According to r2SCAN meta-GGA, Mg$_2$Zn$_2$Se$_3$Te (Cm, monoclinic) has a highest Γ-point phonon frequency of the simulation cell of 309.1 cm^-1 and an energy of mixing ΔE$_{mix}$ (reference states: Zn$_4$Se$_3$Te and Mg$_4$Se$_3$Te, both in space group Cm) of 38.42 meV atom⁻¹.
At the r2SCAN+SOC level, L21 YPd$_2$Sn (at 5 GPa) shows a cell volume per atom of 18.5 Å³/atom. In experiments on YPd2Sn (Fm-3m) at ambient pressure, the volume is 18.96 Å³/atom (diffraction).
At the HLE16 level, Ba$_3$P$_2$S$_8$ (barium tetrathiophosphate) (R$\bar{3}$m, rhombohedral) shows a hole conductivity effective mass (directional harmonic mean) of 1.777 m₀.
According to DD-PBE0, BaCaHgF$_6$ (Imm2, orthorhombic) has a theoretical VBM–CBM gap of 7.39 eV.
According to HSE06 hybrid DFT, Na$_2$AuPO$_4$ (I$\bar{4}$2m, tetragonal) (on the lattice of Na2AgPO4) has a theoretical min. direct gap of 3.022 eV.
At the WC level, Ta$_2$NbC$_3$ (P4/nmm, tetragonal) shows a theoretical VBM–CBM gap of 0.00 eV.
At the vdW-DF3-opt1 level, Cu7Ga (Fm-3m) shows an incompressibility of 161 GPa.
According to r2SCAN+rVV10, Ba2LaTaO6 (R-3) has a cell volume per atom of 16.0 Å³/atom.
At the r2SCAN+D3(BJ) level, ZrP$_2$O$_6$F$_2$ (P$\bar{3}$m1, trigonal) (remark: doubtful) shows an electron effective mass m* of 1.13 m₀.
According to PET-OMat-S (machine-learned potential), PrAuPb (P6$_3$mc, hexagonal) has a cell volume per atom of 27.1 Å³/atom.
At the PBEsol+DMFT level, 1T-titanium(IV) telluride (+1.5% uniaxial strain along [1-100]) shows a theoretical VBM–CBM gap of 0.00 eV. When unstrained TiTe2 (P-3m1) is measured, the band gap is 0 eV (metallic, no gap).
According to HISS+SOC, Pt2CuAs (Fm-3m) has an average DOS within approximately ±0.2 eV of the Fermi level of 0.460 states/eV per atom and an average band velocity magnitude at E$_F$ of 6.279 10⁵ m/s.
At the r2SCAN+D3(BJ)-ATM level, La2O3 (Pnma) shows a ΔE$_f$ of -3.65 eV/atom. Experiment gives La2O3 (A-type hexagonal, P-3m1) a formation enthalpy of -1793.7 kJ/mol.
According to DFT (PBEsol), Cd$_3$Zn$_2$SeS$_3$Te (Cm, monoclinic) has an isotropic aggregate V$_S$ of 1.984 km/s, a Debye temperature from elastic constants of 228.4 K and a hole conductivity effective mass (directional harmonic mean) of 0.507 m₀.
According to HSE06 hybrid DFT, Li$_2$ZnSiS$_4$ (I$\bar{4}$2m, tetragonal) has a theoretical VBM–CBM gap of 3.94 eV. As measured, Li2ZnSiS4 (orthorhombic) has a band gap of 3.9 eV.
At the MACE-MPA-0 (machine-learned potential) level, HfNi (P4/nmm) (remark: without LO-TO splitting) shows a highest optical phonon frequency at Γ of 152 cm^-1.
At the PET-OMat-S (machine-learned potential) level, GdYIr$_3$Ga (R3m, rhombohedral) (at 4 GPa) (remark: without LO-TO splitting) shows a highest optical phonon frequency at Γ of 279 cm^-1.
At the r2SCAN meta-GGA level, Co$_4$RuWSi$_4$ (Cmmm, orthorhombic) (remark: doubtful: the cell and its end members may not have kept one structure) shows an energy of mixing ΔE$_{mix}$ (reference states: Co$_2$WSi$_2$ and Co$_2$RuSi$_2$, both in space group I4/mmm) of 14.97 meV atom⁻¹.
At the BLYP level, BaAg$_2$Sn$_3$ (P6/mmm, hexagonal) shows a cell volume per atom of 30.6 Å³/atom.
According to r2SCAN meta-GGA, TiZr$_2$ (I4/mmm, tetragonal) (on the lattice of HfZr2) has a ρ$_{0λ}$ within the basal plane of 7.103 10⁻¹⁶ Ω m² and a c-axis resistivity scaling figure of merit (ρ$_{0λ}$) of 12.25 10⁻¹⁶ Ω m².
According to PBEsol+D3, AgInI$_4$ (I$\bar{4}$, tetragonal) has a hole conductivity effective mass (directional harmonic mean) of 0.544 m₀.
At the r2SCAN meta-GGA level, Cu$_2$HgPbS$_4$ (I$\bar{4}$2m, tetragonal) (remark: without LO-TO splitting) shows a highest optical phonon frequency at Γ of 296 cm^-1.
At the DFT (PBEsol) level, BaCaPI (R3m, rhombohedral) shows a ΔE$_f$ of -1.50 eV/atom.
According to r2SCAN+SOC, La$_2$Y$_2$BiSb (Imma, orthorhombic) has a cell volume per atom of 32.0 Å³/atom.
According to DFT (PBEsol), Ga$_3$BNSb$_3$ (Amm2, orthorhombic) has a density ρ of 5.950 g/cm3, an average nearest-neighbor distance of 2.130 angstrom, an a-axis lattice constant of 3.772 angstrom, a cell parameter along the b axis of 7.856 angstrom, a c-axis length of 11.29 angstrom and an average distance from the Sb site to its first coordination shell of 2.253 angstrom.
According to WC, Sr2PtO4 (Cmmm) (remark: doubtful: it includes the strain energy of another functional's geometry) has a ΔE$_f$ of -1.93 eV/atom.
According to SevenNet-0 (machine-learned potential), CsCo$_2$P$_2$ (I4/mmm, tetragonal) has a cell volume per atom of 20.3 Å³/atom.
According to LC-ωPBE, Cs$_2$PdH$_3$Cl (Amm2, orthorhombic) has an incompressibility of 8 GPa.
According to HSE06 hybrid DFT, AcCuF$_6$ (C2/m, monoclinic) (at 7.5 GPa) has a theoretical VBM–CBM gap of 4.03 eV.
According to PET-OMAD-S (machine-learned potential), CdGeAs$_2$ (cadmium germanium diarsenide) (P$\bar{4}$m2, tetragonal) has a Voigt–Reuss–Hill shear modulus of 23.49 GPa, a VRH Young's modulus of 62.17 GPa, a single-crystal elastic constant C11 of 82.99 GPa, a single-crystal elastic constant C12 of 39.77 GPa, a single-crystal elastic constant C13 of 49.53 GPa and a single-crystal elastic constant C33 of 85.05 GPa. Experiment gives CdGeAs2 (I-42d) a shear modulus of 28 GPa and a Young's modulus of 74 GPa.
According to TM, CuAg$_2$Pd (I4/mmm, tetragonal) (remark: doubtful) has an average band velocity magnitude at E$_F$ of 9.803 10⁵ m/s.
According to DFT (PBEsol), Sr$_2$LaAgF$_8$ (I4/mmm, tetragonal) has a ΔE$_f$ of -3.49 eV/atom.